Computed values

Crystal  Symmetry  System  Theory  V/N [Å³ per atom]  measured
MnNiGe  P-62m  -  r2SCAN meta-GGA  13.2  -
FeSe  I-4m2  -  r2SCAN+rVV10  22.0  FeSe (P4/nmm): volume 19.68 Å³/atom (293 K, diffraction)
W2Al  P-3m1  nonmagnetic calculation  GGA-PBE  15.7  -
half-Heusler NbCoSn  -  -  GGA-PBE  17.7  volume 17.57 Å³/atom (diffraction)